Simulation summary

Ra2PbTeO6(1 1 0) surface (Fm-3m), 12.3-Å-thick slab
functional: PBEsol
remark: doubtful: the cell isn't fully relaxed
ionisation energy: 5.1 eV

SbTeCl (P3m1), atomically thin sheet, layer count 2
functional: MS2
remark: doubtful
ionisation energy: 6.8 eV

Cu2O (Cmcm), (100) surface, 11.0 Å film
functional: PBEsol
ionisation energy: 5.3 eV
measured: Cu2O (Pn-3m): ionisation energy 5.15 eV (photoemission threshold)

Rb2MgClBr3 (Immm), (100) surface, 10.0 Å film
functional: r²SCAN+D3(BJ)
ionisation energy: 5.8 eV

KScSe2(11-20) surface (R-3m), 3.9-Å-thick slab
functional: r²SCAN+rVV10
ionisation energy: 5.4 eV

gamma′-GaSe, atomically thin sheet, layer count 3
functional: r²SCAN+D3(BJ)
ionisation energy: 5.5 eV
measured: GaSe (P-6m2): ionisation energy 5.4 eV (ultraviolet photoemission in ultrahigh vacuum)

Ga3Al2P4Sb(11-20) surface (R3m), 5.9-Å-thick slab
functional: r²SCAN
ionisation energy: 5.3 eV

Li6AsSb (P-6m2), (11-20) surface, 6.7 Å film
functional: HSE06
ionisation energy: 4.5 eV

W3Mo2S7Se3 (Cm), atomically thin sheet, layer count 2
functional: r²SCAN+D3(BJ)
remark: doubtful
ionisation energy: 4.9 eV

NaBeP(1 0 0) surface (P4/nmm), 9.4-Å-thick slab
functional: WC
ionisation energy: 3.7 eV

Ga2SSeTe (Cc), (010) surface, 6.9 Å film
functional: r²SCAN
ionisation energy: 5.6 eV

Pd2Se3, neutral Pd-on-Se antisite defect (3-fold site) in a sheet, 20-atom simulation cell
functional: HSE06
ionisation energy: 5.5 eV

Hf2ZrTiSe8 (P2), sheet, 2 layers
functional: HSE06+D3
ionisation energy: 5.9 eV

TaMoSe4, atomically thin sheet
functional: PBEsol
ionisation energy: 5.4 eV

Ge6SiC (R3m), (11-20) surface, 9.5 Å film
functional: r²SCAN
ionisation energy: 4.7 eV

Cu2GeS2Se(0 1 0) surface (Imm2), 11.2-Å-thick slab
functional: GAM
ionisation energy: 4.6 eV

UPAs(1 0 0) surface (P4/nmm), 3.8-Å-thick slab
functional: HSE06
remark: doubtful: a missing or small moment may come from starting with too little spin, or none
ionisation energy: 6.0 eV

Lu2Ge2O7(1 1 0) surface (C2/m), 5.4-Å-thick slab
functional: PBEsol
ionisation energy: 6.8 eV

LiAgMoO4 (I-4), (100) surface, 12.6 Å film
functional: TM
ionisation energy: 6.9 eV

ZrSe2Cl2, atomically thin sheet
functional: HSE06
ionisation energy: 6.5 eV

Li2BaCaP2(11-20) surface (P-3m1), 6.6-Å-thick slab
functional: PBEsol
ionisation energy: 3.4 eV

CuIn2Se3Cl (Cm), (010) surface, 6.1 Å film
functional: HSE06
ionisation energy: 6.1 eV

Ba2CdAsBi(1 1 0) surface (Cmc21), 13.7-Å-thick slab
functional: LDA
ionisation energy: 2.3 eV

Rb2AgCoCl6(10-10) surface (P-3m1), 11.8-Å-thick slab
functional: HSE06
ionisation energy: 6.0 eV